DFT results

RbCrF6 [R-3] by DFT-r2SCAN => largest atomic moment 0.84 μB
Al$_2$Rb$_2$Sb$_2$O$_7$ [P$\bar{3}$m1] by DFT-r2SCAN => formation energy -2.33 eV per atom
LiCsSO$_4$ [P4/nbm] by DFT-r2SCAN => volume 18.0 Å³ per atom; vs measured: LiCsSO4 (Pnma): volume = 16.19 Å³/atom (diffraction)
LuTlCs$_2$I$_6$ [Fm$\bar{3}$m] by HSEsol => volume 48.5 Å³ per atom
fergusonite LaNbO4 [C2/c] by DD-r2SCANH with spin-orbit coupling => excess of the least direct gap over the band gap by DD-r2SCANH 0.08 eV
famatinite Cu$_3$SbS$_4$ [I$\bar{4}$2m] by HSEsol => volume 19.0 Å³ per atom; vs measured: volume = 19.55 Å³/atom (diffraction)
Sb$_2$O$_3$ [C2/m] by DFT-r2SCAN => magnetic moment 0.00 μB per atom
BaGdCuTe3 [Cmcm] by r2SCAN+rVV10 => density 6.57 g/cm³, energy above competing phases -39 meV/atom, cohesive energy 4.49 eV/atom
tetragonal TlInTe2 [I4/mcm] by a fit to the RPA's screening (on r2SCAN's bands) => inverse range of the screening 1.16 Å⁻¹
FeNi$_2$LiO$_4$ [I4/mmm], transition: Néel by r2SCAN linear response, mean field => mean-field Néel temperature by linear response 629 K
SbCH3Cl2 [P21/m] by r2SCAN+D4 => volume 17.7 Å³ per atom
Al2MoF9 [P-3m1] by r2SCAN+U => density 3.32 g/cm³, energy above competing phases 32 meV/atom
AuAgF$_4$ [I4/mcm] by DFT-r2SCAN => volume 14.7 Å³ per atom; vs measured: volume = 15.12 Å³/atom (diffraction)
AlLiTe$_2$ [I$\bar{4}$2d] by DFT-HSE06 => computed least direct gap 3.09 eV
Ca$_2$SiB$_7$ [Pnma] by DFT-r2SCAN => computed band gap 0.00 eV
KIO4 [I41/a] by DFT-HSE06 => computed band gap 4.42 eV
UTa4C5 [C2/m] by DFT-r2SCAN => volume 11.8 Å³ per atom
FeCdS$_2$ [R$\bar{3}$m] by DFT-r2SCAN => largest atomic moment 3.43 μB, magnetisation 0.00 T, lead of parallel spins over the best other order -103 meV per magnetic atom
FeRa$_2$O$_4$ [I4/mmm] by DFT-r2SCAN => density 8.49 g/cm³, energy above competing phases 47 meV/atom, cohesive energy 5.01 eV/atom, states at Fermi level 0.11 per eV per atom
OsK$_2$SbO$_6$ [Imma] by DFT-r2SCAN => density 5.67 g/cm³, energy above competing phases 57 meV/atom, cohesive energy 4.52 eV/atom
HgNi [Pm$\bar{3}$m] by DFT-r2SCAN => volume 15.1 Å³ per atom; vs measured: HgNi (P4/mmm): volume = 13.98 Å³/atom (diffraction)
AuYH$_2$ [Cmcm] by DFT-r2SCAN => computed band gap 0.00 eV
LaKCs$_2$F$_6$ [Fm$\bar{3}$m] by DFT-PBE => density 3.85 g/cm³, energy above competing phases -4 meV/atom, cohesive energy 4.64 eV/atom
TiLi$_2$GeO$_5$ [P1] by DFT-r2SCAN => density 3.78 g/cm³, cohesive energy 5.37 eV/atom